Calculated properties

ordered Cu3Sn0.5Si0.5 (space group Pmm2), +2.4% strain along [010], no Poisson relaxation | PET-OMAD-S (machine-learned potential) | strain energy: 3.066 meV per atom | uniaxial tensile stress (negative in compression): 3.097 GPa
ZnGeN2 (space group R3m), at a pressure of 3 GPa | PBEsol | dilatation ΔV/V: -1.713 %
Zn2CdMg3O6 (space group P3m1), uniaxial [11-20] strain of -1% | PBE | average electron effective mass: 0.29 m0
NbS2 (space group P6_3/mmc), cell parameters taken from NbSe2 | LDA | electronic density of states near the Fermi level (within about 0.2 eV): 1.048 states/eV per atom
In4PAs2Sb (space group Pm), +1.5% (001) biaxial strain | MACE-MPA-0 (machine-learned potential) | V/N: 31 Å3/atom
GaMn6Nd12 (space group Im-3) | PBE | V/N: 26 Å3/atom
MnMgO2 (space group Cm) | PBE | magnetic moment per atom: 0.0 Bohr magnetons per atom
MnNiTi2O6 (space group R3) | r2SCAN (remark: not the ground state) | highest spin magnetic moment among all atomic sites: 4.014 μ_B
NbTaAl2S8 (space group C2) | revPBE | average electron effective mass: 0.78 m0
MoK3I6 (space group Fm-3m) | r2SCAN | V/N: 45 Å3/atom
Ni7Fe3Mn2 (space group Fmmm), -0.5% (001) biaxial strain | MACE-MPA-0 (machine-learned potential) | V/N: 11 Å3/atom
PbAg2GeSe4 (space group Ama2) | mBJ | theoretical E_gap: 1.4 eV
NiMoAl10 (space group P312), -1.5% biaxial strain in the (0001) plane | PBE | electronic density of states near the Fermi level (within about 0.4 eV): 0.493 states/eV per atom | strain energy: 3.334 meV per atom | average in-plane stress (tensile positive): -2.508 GPa
Mo2WSi6 (space group C222), uniaxial [010] strain of +0.8% | PBEsol | maximum first-shell bond length around molybdenum: 2.672 angstrom | average transverse strain: -0.147 %
BP (space group P6_3/mmc) | optB88-vdW | V/N: 16 Å3/atom; vs observed: BP (F-43m): volume 11.68 Å³/atom (diffraction)
In4Pt (space group Im-3m) | LDA | V/N: 24 Å3/atom